* WIr7 [Fm-3m, cubic]: r2SCAN volume 14 Å³/atom
* RuNiZn2 [P4/mmm, tetragonal]: r2SCAN density 9.678 g/cm³, mean distance to the nearest neighbour 2.504 Å, lattice constant a 2.910 Å, lattice constant c 5.888 Å, mean distance from the Ru site to its 12 nearest neighbours 2.694 Å
* CsK2BiF6 [R3, rhombohedral], 1.5 GPa: evGW@r2SCAN calculated band gap 8.7 eV
* RbNaCdSnS4 [I-4, tetragonal]: r2SCAN hole mass (harmonic mean over directions) 1.002 m_e
* Sc2PtAg [P4/mmm]: HISS (remark: doubtful) density of states within about 0.2 eV of the Fermi level 0.446 states/eV per atom
* CaLi2Zn2 [I4/mmm, tetragonal]: PBEsol energy of formation -0.1 eV/atom
* NbSnSSe3 [P3m1]: r2SCAN+rVV10 (remark: doubtful: it includes the strain energy of another functional's geometry) energy of formation -0.6 eV/atom
* Ta3NbAs4O4 [P1]: MACE-MPA-0 (machine-learned potential) volume 16 Å³/atom
* ScAu4Al [F-43m, cubic]: WC bulk modulus 132 GPa
* Sb4Se4TeS [P2/m]: r2SCAN+rVV10 volume 28 Å³/atom
* FeGe2 [I4/mcm], -2.4% uniaxial strain along [001], other dimensions held: r2SCAN mean distance to the nearest neighbour 2.493 Å, shortest distance from Fe to its first shell of neighbours 2.395 Å, longest distance from Fe to its first shell of neighbours 2.542 Å
* K2CrO2 [P-3m1, trigonal]: PBEsol (remark: without LO-TO splitting) top optical phonon 501 cm-1
* BaCo2O6 [P-31m]: PBEsol volume 13 Å³/atom
* Ba3Be3As2PH3 [R3, rhombohedral]: LDA energy of formation -0.8 eV/atom
* WTiC2 [P31m]: HSE06 calculated band gap 0.0 eV
* Rb2CdF2Cl2 [I4/mmm, tetragonal]: BEEF-vdW energy of formation -2.3 eV/atom
* Y2Sc2AlN5 [R3m, rhombohedral], +2% [1-100] uniaxial strain: CAM-B3LYP+SOC calculated smallest direct gap 4.945 eV, energy relative to the unstrained cell 3.818 meV/atom, uniaxial stress, positive in tension 4.935 GPa
* AlBN2 [R3m, rhombohedral], 5 GPa: DD-RSH-CAM calculated smallest direct gap 6.120 eV
* Nb5Ru [Cmmm, orthorhombic]: SG4 energy of formation -0.2 eV/atom
* AgAlS2 [P-4m2]: PBEsol calculated smallest direct gap 1.430 eV; vs observed: AgAlS2 (chalcopyrite, I-42d): band gap = 3.13 eV
* ordered PbGe0.25Sn0.75 [Amm2, orthorhombic], (010)-plane biaxial strain: -0.8%: HSE06 calculated band gap 0.0 eV
* CaAgSeCl [R-3m, rhombohedral]: PET-OMat-S+D3(BJ) (machine-learned potential) lowest optical phonon at the zone centre (negative if imaginary) 47.56 cm⁻¹
* D022-Mn3Ga: PBEsol+SOC net moment 0.5 μB/atom; vs observed: saturation moment per atom = 0.26 μB (D022)
* tetragonal LaVO4, 1.5 GPa: r2SCAN lattice constant a 7.427 Å, lattice constant c 6.530 Å, density 4.681 g/cm³, mean distance to the nearest neighbour 1.833 Å, shortest distance from V to another atom 1.708 Å; vs observed: LaVO4 (I41/amd) at ambient pressure: a = 7.457, c = 6.548 Å (powder)